First-principles data

## TaMoB2 (R-3m)
DFT (PBE) results
volumetric mass density: 10.69 g/cc
mean NN distance: 2.250 Å
a-axis length: 3.195 Å
c-axis length: 15.73 Å
mean bond length between the Mo site and its 6 nearest neighbours: 2.237 Å

## InGaTe2 (P63mc)
PBE+D3(BJ) results
bulk modulus B_0: 24 GPa

## L10 NiPt (P4/mmm), spins alternating (100) planes
DFT-LDA results
DOS within ~0.4 eV of E_F: 1.711 states/eV per atom
maximum local spin moment: 0.001 Bohr magnetons
experiment: Ni0.5Pt0.5 (alloy, Fm-3m): ordered moment 0.28 μB (for Ni, magnetic diffuse neutron scattering)

## Ge3Si (P3m1), -1.5% uniaxial strain along [0001], other dimensions held
DFT (PBEsol) results
lowest zone-center optical phonon frequency (negative if imaginary): 49.12 1/cm

## GeTiO4 (Cmmm)
r2SCAN meta-GGA results
hole effective mass (harmonic mean over directions): 1.663 m0

## K4NiV2O6 (C2/m)
PBE+U results
formation energy per atom: -1.75 eV/atom

## Mg2Pd (P6222)
PET-OMat-S (machine-learned potential) results
bulk modulus B_0: 65 GPa

## Cd3MgCu2O6 (P31m)
PET-OMat-S (machine-learned potential) results
elastic stiffness c44: 15.11 GPa
ν (Hill average): 0.410
polycrystalline longitudinal sound velocity: 4.645 km s⁻¹
shear sound speed (polycrystalline): 1.813 km s⁻¹
Debye temperature from elastic constants: 251.5 K

## TiNbN2 (P4/mmm), -0.5% uniaxial strain along [001]
DFT (PBEsol) results
calculated band gap: 0.00 eV

## Hf2GeSiO8 (I-4)
MACE-MPA-0 (machine-learned potential) results
bulk modulus B_0: 223 GPa

## SiSn (P63mc)
LAK results
atomic volume: 28.4 Å³ per atom

## Cd7Pb (P4/mmm)
DFT (PBE) results
remark: without LO-TO splitting
highest Γ-point phonon frequency: 128 1/cm

## SrFe2ZrO6 (P4/mmm), at 6 GPa
DFT-LDA results
atomic volume: 9.6 Å³ per atom

## Ta3NbS7Se (P3m1), -3% biaxial strain in the (0001) plane
DFT-LDA results
remark: doubtful
DOS within ~0.4 eV of E_F: 0.639 states/eV per atom

## Co2Pd (P-3m1), +1.5% uniaxial strain along [0001], other dimensions held
DFT (PBE) results
mean NN distance: 2.506 Å
minimum distance from Pd to its nearest neighbors: 2.629 Å
longest Pd–neighbour distance in the first coordination sphere: 2.705 Å

## Zn4SiS6 (Cc)
DFT (PBE) results
remark: doubtful: the cell isn't fully relaxed
atomic volume: 20.2 Å³ per atom

## AlB2N2P (Imm2), -2.4% biaxial strain in the (001) plane
DFT (PBEsol) results
a-axis length: 2.497 Å
b-axis length: 4.117 Å
c-axis length: 14.65 Å
volumetric mass density: 2.372 g/cc
mean NN distance: 1.587 Å
minimum distance from Al to its nearest neighbors: 1.858 Å

## MoSi2-type Cr2Al, +2% uniaxial strain along [110]
CHGNet 0.3.0 (machine-learned potential) results
atomic volume: 12.6 Å³ per atom

## MnPtO3 (R3c)
PET-OMat-S (machine-learned potential) results
bulk modulus B_0: 164 GPa

## In3ScAl2N6 (P31m), -2.4% uniaxial strain along [11-20], other dimensions held
DFT (PBE) results
lowest zone-center optical phonon frequency (negative if imaginary): 126.7 1/cm

## anatase-type ZrO2, +1% uniaxial strain along [001]
DFT (PBEsol) results
a-axis length: 3.988 Å
c-axis length: 10.77 Å
volumetric mass density: 4.779 g/cc
mean NN distance: 2.065 Å
minimum distance from O to its nearest neighbors: 2.065 Å
longest O–neighbour distance in the first coordination sphere: 2.156 Å
experiment: unstrained ZrO2 (monoclinic, P21/c): density 5.82 g/cm³

## Pb2SbF (P4/mmm)
RPBE results
atomic volume: 29.6 Å³ per atom

## Sn3GeSi2 (P3m1)
GFN1-xTB (tight binding) results
bulk modulus B_0: 68 GPa

## GaBP2 (R3m), -4.5% biaxial strain in the (0001) plane
PBEsol+D3 results
atomic volume: 14.7 Å³ per atom